Task: estimate the PBEsol result for the (11-20) face of FeCo₅ [P-6m2] (4.9 Å slab).
Answer: maximum local spin moment 2.839 Bohr magnetons

Task: estimate the PBE+D3(BJ) result for Hf3ZrTe5Se3 [Cm].
Answer: volume 27 Å³ per atom

Task: estimate the MACE-MPA-0 (machine-learned potential) result for NbWCr₂N₂ [P4mm].
Answer: volume 11 Å³ per atom

Task: estimate the r2SCAN result for HZO [I4₁/a] (remark: doubtful).
Answer: mh* (harmonic average over directions) 1.655 m₀

Task: estimate the LDA result for the (110) surface of Ag [Fm-3m] (17.6 Å film).
Answer: calculated bandgap 0.0 eV
Experiment gives bulk Ag (Fm-3m) a band gap of 0 eV (a metal, no gap).

Q: What does r2SCAN give for a Si_Ga center in Ga₂AlN₃ [Imm2] (substitution level 1/10)?
A: The lattice constant a is 3.145 Å, the cell length b is 9.430 Å, the unit cell dimension c is 4.440 Å, the average nearest-neighbor distance at the 4-coordinate dopant site is 1.781 Å and the per-atom volume change ΔV/V0 is -0.691 %.

Task: estimate the r2SCAN result for a Bi_Ta center (site 2 of 2) in TaWN₂ [Pmm2] (substitution level 1/6).
Answer: density of states N(E) averaged over approximately EF ± 0.4 eV 0.329 states/eV per atom

Task: estimate the PBE+D3(BJ) result for SeS₃ [P3₁21].
Answer: ΔHf 0.0 eV atom⁻¹

Q: What does PBEsol give for TaNbW2Si8 [Cmm2]?
A: The ΔHf is -0.5 eV atom⁻¹.

Q: What does r2SCAN give for rock-salt NaF [Fm-3m]?
A: The average high-frequency dielectric constant is 1.816, the directionally averaged long-wavelength refractive index is 1.347 and the birefringence (ne − no) is 0.000.
In experiments on it, the electronic permittivity is 1.74 and the refractive index is 1.32 (average index).

Task: estimate the PBEsol result for a neutral Ge_Zr center (site 2 of 2) in Zr₂GeSiO₈ [I-4] (24-atom cell, chemical potentials of the pure elements) (remark: doubtful: it includes the strain energy of another functional's geometry).
Answer: formation enthalpy 8.3 eV

Task: estimate the MACE-MPA-0 (machine-learned potential) result for In3GaTe4 [I422].
Answer: highest zone-center phonon frequency of the computed cell 180.9 cm-1

Q: What does r2SCAN give for Cs2AlGaS4 [C2]?
A: The ΔHf is -1.4 eV atom⁻¹.

Q: What does PBEsol give for an Al_Si center in YScSi₂O₇ [C2] (substitution level 1/6)?
A: The total spin moment ms of the cell is 1 Bohr magnetons and the maximum local spin moment is 0.338 Bohr magnetons.

Q: What does LDA give for ScInAl₄N₆ [Cm]?
A: The calculated bandgap is 2.7 eV.

Q: What does PBE give for a Si_Ga center in AuGa [Pnma] (12.5% Si doping) (remark: doubtful: the k-mesh, or the interpolation on it, may be too coarse)?
A: The lattice constant a is 6.420 Å, the cell length b is 3.587 Å and the unit cell dimension c is 6.401 Å.

Q: What does HSE06@PBE give for a nanosheet of 2H-tungsten disulfide [P6₃/mmc] (3-layer)?
A: The CBM depth below vacuum is 3.7 eV.
In experiments on WS2 (R3m), the electron affinity is 3.62 eV (film, 1 layer, inverse photoemission with UPS).

Task: estimate the r2SCAN result for the (11-20) surface of AgCoO2 [R-3m] (4.3 Å film) (remark: doubtful: it includes the strain energy of another functional's geometry).
Answer: surface energy γ 1.8 J/m²

Task: estimate the PBEsol result for tetragonal lead titanate [P4mm].
Answer: volume 13 Å³ per atom
In experiments on it, the volume is 12.63 Å³/atom (diffraction).

Task: estimate the PBE result for a N_C center (next to 6 Ta) in Ta₄NbC₅ [I4/mmm] (20% N doping).
Answer: lattice constant a 3.155 Å, unit cell dimension c 22.42 Å, average nearest-neighbor distance at the 6-coordinate dopant site 2.246 Å and per-atom volume change ΔV/V0 -0.696 %

Q: What does PET-OMat-S (machine-learned potential) give for a Te_S center in lanthanum copper oxysulfide [P4/nmm] (substitution level 1/8)?
A: The ΔE_sub is 0.8 eV.

Task: estimate the optB88-vdW result for TiPdSi2 [Pmn21].
Answer: calculated bandgap 0.0 eV

Task: estimate the r2SCAN result for S substituting for Se in defect chalcopyrite HgGa2Se4 [I-4] (1 in 20).
Answer: lattice constant a 5.798 Å, unit cell dimension c 10.82 Å, average nearest-neighbor distance at the 3-coordinate dopant site 2.400 Å and per-atom volume change ΔV/V0 -0.637 %

Q: What does MACE-MPA-0 (machine-learned potential) give for a neutral Ge_Si center (site 2 of 3) in Si₃GeO₈ [P1] (24-atom cell, chemical potentials of the pure elements)?
A: The formation enthalpy is 3.6 eV.